Calculated properties

[CAM-B3LYP] Ba2B10O17 [P-1], at the r²SCAN equilibrium geometry: calculated bandgap energy = 10.81 eV
[vdW-DF3-opt2] Rh2FeSn [I4/mmm]: spin moment of rhodium = 0.38 Bohr magnetons, spin moment of iron = 3.09 Bohr magnetons
[HSE06] Y5Sn3 [P63/mcm]: cell parameter a = 8.941 Å, length of lattice vector c = 6.578 Å [measured: a = 8.902, c = 6.536 Å (precipitate in Ti alloy)]
[vdW-DF-cx] Ba2Cu3O4Cl2 [I4/mmm]: spin moment of copper = 0.42 Bohr magnetons [measured: ordered moment = 0.61 μB (for Cu, 5 K, neutron powder diffraction)]
[HSEsol] wurtzite CdSe [P63mc]: low-frequency dielectric constant = 9.2 [measured: static permittivity = 10.2 (300 K, for longitudinal acoustic mode)]
[revPBE+D3] pyrite-type OsS2 [Pa-3]: cell parameter a = 5.590 Å [measured: a = 5.62 Å (erlichmanite, approximate value)]
[r2SCAN+D4] Nd2Te3 [Pnma]: ΔH_f = -1.75 eV atom⁻¹ [measured: Nd2Te3 (phase not stated): formation enthalpy = -190 kcal/mol (298 K)]
[r2SCAN+D4] full-Heusler Ni2TiSn: average volume per atom = 13.8 Å³/atom [measured: volume = 14.11 Å³/atom (diffraction)]
[LAK] tetragonal GdC2: cell parameter a = 3.769 Å, length of lattice vector c = 6.315 Å [measured: a = 3.722, c = 6.295 Å]
[HSE06] Cu12Sb4S13 tetrahedrite, at the r²SCAN equilibrium geometry: calculated bandgap energy = 0.00 eV
[optB88-vdW] PbCrO4 [P21/c]: B_0 = 51 GPa [measured: bulk modulus = 57 GPa (powder, 295 K, X-ray diffraction in a diamond cell)]
[r2SCAN0] Na2CdGe2Se6 [Cc]: cell parameter a = 7.659 Å, b lattice parameter = 13.237 Å, length of lattice vector c = 12.169 Å, β angle = 98.59 degrees
[vdW-DF2] Cs2AgInCl6 double perovskite: calculated bandgap energy = 0.91 eV
[PBE0] Heusler Co2MnSi [Fm-3m]: spin moment of cobalt = 1.09 Bohr magnetons, spin moment of manganese = 3.38 Bohr magnetons [measured: ordered moment = 0.75 μB (Heusler, for Co), ordered moment = 3.57 μB (Heusler, for Mn)]
[PBE+D3] Bi2MnTe4 [R-3m] (remark: D3 may have made this false): C33 = 50.7 GPa, C44 = 30.5 GPa, C66 = 24.8 GPa
[r²SCAN] PdIn [Pm-3m]: ΔH_f = -0.56 eV atom⁻¹ [measured: formation enthalpy = -122.8 kJ/mol (powder, 320 K, liquid-tin solution calorimetry)]
[revTPSS] Pb5S2I6 [C2/m]: calculated bandgap energy = 1.88 eV [measured: optical gap = 2.0 eV (approximate value, reflection spectra)]
[r²SCAN] Mo2N [I41/amd]: crystal cohesive energy = 5.67 eV atom⁻¹
[LDA] Al2Mo3O12 [P21/c]: average volume per atom = 14.5 Å³/atom
[vdW-DF3-opt2] orthorhombic bixbyite Mn2O3: cell parameter a = 9.325 Å, b lattice parameter = 9.384 Å, length of lattice vector c = 9.439 Å [measured: a = 9.408, b = 9.449, c = 9.374 Å (2 K, neutron powder diffraction, on the paper's own axes)]
[r2SCAN0] willemite-type Zn2GeO4: average volume per atom = 13.1 Å³/atom [measured: volume = 13.41 Å³/atom (diffraction)]
[PBEsol] CuMnO2 [C2/m]: C33 = 380 GPa, C44 = 29.8 GPa, C66 = 38.6 GPa
[HSE06] MgCr2O4 [Fd-3m]: spin moment of chromium = 2.46 Bohr magnetons [measured: ordered moment = 2.63 μB (for Cr, 4.2 K)]
[revPBE+D3] hexagonal FeGe: ΔH_f = -0.19 eV atom⁻¹